Calculated properties

Cu4S3 (space group R-3m), (01-18) surface / DFT-r2SCAN / work function: 5.69 eV
HfCuGa (space group F4̄3m, no. 216) / DFT-r2SCAN / bulk modulus: 130 GPa
Th₂Pd₂Sn (space group P4/mbm, no. 127) / DFT (LDA) / volume: 22.7 Å³/atom
bismuth tetratitanate (Bi₂Ti₄O₁₁) (space group C2/c, no. 15) / DFT-r2SCAN / bulk modulus: 125 GPa
tin sesquisulfide (Sn₂S₃) (space group R3̄, no. 148), orbitals: S Sn / r²SCAN+rVV10 / exfoliation energy: 18.7 meV/Å² / share of S s at the top of a free layer's filled states: 0.00 % / share of S p at the top of a free layer's filled states: 60 % / share of Sn s at the top of a free layer's filled states: 20 % / share of Sn p at the top of a free layer's filled states: 18 % / share of S s at the bottom of a free layer's empty states: 3 %
OsSeS (space group Pca2₁, no. 29) / HSEsol / calculated band gap: 0.75 eV
TcP₂O₆ (space group C2/c, no. 15) / DFT-r2SCAN / bulk modulus: 44 GPa
PdTi₃₉N₄₀ (space group I4, no. 79) / DFT-r2SCAN / energy of formation: -1.87 eV/atom
calcium hexafluorosilicate (CaSiF₆) (space group P6₃/m, no. 176) / a hybrid's calculation of manganese's light (HSE06 ΔSCF on r²SCAN+U's structure, scaled to measurement) / energy of Mn²⁺'s emission: 2.5 eV
Sc₆Al₂N (space group Fm3̄m, no. 225) / DFT-r2SCAN (remark: the magnetic order is undecided) / net moment: 0.09 μB/atom
W₃Cu₂SiC(2 1 1) slab (space group Fd3̄m, no. 227) / DFT-r2SCAN / surface energy: 2.90 J/m2
YRuSi (space group P4/nmm) / DFT-r2SCAN / volume: 19.2 Å³/atom